Calculated properties

* Hf$_{4}$C$_{3}$N (space group R$\bar{3}$m, No. 166), oxygen replacing carbon (site 2 of 2), substitution level 1/12: MACE-MPA-0 (machine-learned potential) substitution energy -3.74 eV
* Ta2N (space group P-31m), (10-10) surface, 9.1 Å film: PBEsol density of states within about 0.2 eV of the Fermi level 0.675 states/eV per atom
* ilmenite NiTiO3 (space group R-3): PBE lattice constant a 5.066 Å, lattice constant c 13.82 Å, density 5.013 g/cm³, mean distance to the nearest neighbour 1.918 Å, shortest distance between two atoms 1.884 Å [expt.: a = 5.03, c = 13.784 Å (295 K, powder X-ray diffraction), density = 5.097 g/cm³]
* TiO$_{2}$ (space group Pnma, No. 62): MACE-MPA-0 (machine-learned potential) (remark: doubtful) volume 17.3 Å³ per atom [expt.: TiO2 (P42/mnm): volume = 10.39 Å³/atom (diffraction)]
* CuPd$_{3}$ (space group I4/mmm, No. 139), neutral vacancy on the palladium sublattice (site 1 of 2), 32-atom simulation cell: PBEsol mean outward shift of the defect site's first shell of neighbours -0.042 Å, largest shift of a host atom 0.083 Å
* MnP-type NiSi (space group Pnma, No. 62), -0.5% biaxial strain in the (001) plane: PBEsol lattice constant a 5.113 Å, lattice constant b 3.299 Å, lattice constant c 5.576 Å [expt.: NiSi (Pnma): a = 5.18, b = 3.34, c = 5.62 Å (diffraction, on the paper's own axes)]
* low cristobalite (SiO$_{2}$), (0 0 1) face, 8.8 Å slab: vdW-DF-cx ionization potential 8.20 eV [expt.: SiO2 (amorphous): ionisation energy = 9.4 eV]
* CdI2-type HfSe$_{2}$, two-dimensional (2D) nanosheet, 2 ML: HSE06@PBE ionization potential 5.88 eV
* (0 1 0)-oriented Cu$_{3}$Ni surface (space group C2/m, No. 12), 7.5 Å slab: LDA (remark: doubtful) density of states within about 0.2 eV of the Fermi level 0.447 states/eV per atom
* YCI, neutral vacancy on the yttrium sublattice in a sheet, 24-atom simulation cell: PBEsol density of states within about 0.4 eV of the Fermi level 0.228 states/eV per atom
* (0 0 1)-oriented fcc Pd surface, 5.9 Å slab: PBE mean distance to the nearest neighbour 2.763 Å, distance between the film's outermost nuclei 3.873 Å, shortest distance between two atoms 2.763 Å
* HfSn2, (0001) film, about 13 Å thick, with Sb for the outermost Sn: PBEsol theoretical band gap 0.00 eV
* CdSnS3 (space group R-3): B3LYP theoretical widest gap near the Fermi level 1.607 eV, theoretical gap between filled and empty levels 1.607 eV
* (1 0 0)-oriented Ni$_{3}$Ru surface (space group Pmmn, No. 59), 6.2 Å slab: PBEsol work function 5.24 eV
* FeTeS (space group Pmn2$_{1}$, No. 31): revTPSS mean electron mass 0.41 electron masses
* Nb$_{4}$C$_{3}$Si (space group P6$_{3}$/mmc, No. 194): r2SCAN (remark: doubtful) density of states within about 0.4 eV of the Fermi level 0.385 states/eV per atom
* In2SeS (space group R3m): PET-MAD-S 1.6+D3(BJ) (machine-learned potential) bulk modulus 32 GPa
* (1 0 1)-oriented Pb$_{2}$Pd surface (space group I4/mcm, No. 140), 8.9 Å slab: r2SCAN (remark: doubtful: it includes the strain energy of another functional's geometry) surface energy 0.54 J/m²
* η-AuSn4 (space group Ccce): PBE volume 26.2 Å³ per atom [expt.: AuSn4 (Aea2): volume = 24.84 Å³/atom (diffraction)]
* (10$\bar{1}$0)-oriented NbTa$_{2}$P$_{3}$ surface (space group P$\bar{6}$2m, No. 189), 19.7 Å slab: PET-OMat-S (machine-learned potential) surface energy 2.35 J/m²
* (1 1 0)-oriented Ni$_{4}$W surface (space group I4/m, No. 87), 12.0 Å slab: PBEsol surface energy 2.97 J/m²
* SiSSe (space group P3m1, No. 156), two-dimensional (2D) nanosheet, 1L: r²SCAN+D3(BJ) (remark: doubtful) hole mass (harmonic mean over directions) 0.403 m_e
* (1 1 0)-oriented NbP surface (space group I4$_{1}$md, No. 109), 3.5 Å slab: PBEsol work function 4.35 eV
* VTi$_{3}$O$_{8}$ (space group Cm, No. 8): TPSS net moment 0.08 μB per atom